Calculated properties

crystal	space group	system	theory	result	lab value
ordered Sn0.5Si0.5As	I-42d	-	r2SCAN	density 5.060 g/cm³; mean distance to the nearest neighbour 2.504 Å; lattice constant a 6.798 Å; lattice constant c 8.425 Å; mean distance from the Sn site to its 4 nearest neighbours 2.930 Å	-
CuZrF6	P-31c	-	r2SCAN	density 4.191 g/cm³; mean distance to the nearest neighbour 2.010 Å; lattice constant a 5.064 Å; lattice constant c 9.591 Å; mean distance from the Cu site to its 6 nearest neighbours 2.008 Å	-
FePtPd3Ir3	Pmm2	-	r2SCAN	density 16.50 g/cm³; mean distance to the nearest neighbour 2.695 Å; lattice constant a 3.860 Å; lattice constant b 3.863 Å; lattice constant c 7.742 Å; mean distance from the Ir site to its 12 nearest neighbours 2.728 Å	-
Ga7N2P2Sb3	R3m	-	r2SCAN	density 5.308 g/cm³; mean distance to the nearest neighbour 2.272 Å; lattice constant a 3.892 Å; lattice constant c 67.50 Å; mean distance from the Ga site to its first shell of neighbours 2.407 Å	-
Y3PbC	Pm-3m	+1.6% biaxial strain in the (110) plane	r2SCAN	density 6.662 g/cm³; mean distance to the nearest neighbour 2.666 Å; shortest distance from Y to its first shell of neighbours 2.464 Å; longest distance from Y to its first shell of neighbours 2.493 Å; strain normal to the (110) plane -0.761 %	-
TbPt4Au	F-43m	-	PBEsol	density 18.22 g/cm³; mean distance to the nearest neighbour 2.781 Å; lattice constant a 7.455 Å; mean distance from the Pt site to its 6 nearest neighbours 2.636 Å	-
InYO2	Pmmm	-	r2SCAN	density 6.740 g/cm³; mean distance to the nearest neighbour 2.438 Å; lattice constant a 2.988 Å; lattice constant b 3.021 Å; lattice constant c 6.434 Å; mean distance from the O site to its 7 nearest neighbours 2.456 Å	-
WC	P4/nmm	-	r2SCAN	density 15.53 g/cm³; mean distance to the nearest neighbour 2.170 Å; lattice constant a 3.044 Å; lattice constant c 4.521 Å; mean distance from the C site to its 14 nearest neighbours 2.654 Å	WC (α, hexagonal, P-6m2): density = 15.7 g/cm³ (293 K)
Hf3TaSiGe	Ama2	-	r2SCAN	density 12.50 g/cm³; mean distance to the nearest neighbour 2.701 Å; lattice constant a 9.042 Å; lattice constant b 5.213 Å; lattice constant c 9.212 Å	-
half-Heusler ErNiSb	-	-	PBEsol	density 9.454 g/cm³; mean distance to the nearest neighbour 2.707 Å; lattice constant a 6.251 Å; mean distance from the Sb site to its 4 nearest neighbours 2.707 Å	a = 6.267 Å (polycrystal, powder X-ray diffraction)
Ca2MgNi4Ga3	P-4m2	-	r2SCAN	density 5.383 g/cm³; mean distance to the nearest neighbour 2.545 Å; lattice constant a 4.148 Å; lattice constant c 9.832 Å; mean distance from the Ga site to its first shell of neighbours 2.409 Å	-
Ag3ZrF7	R3m	-	r2SCAN	density 5.877 g/cm³; mean distance to the nearest neighbour 2.149 Å; lattice constant a 7.359 Å; lattice constant c 9.900 Å; mean distance from the Zr site to its 7 nearest neighbours 2.072 Å	-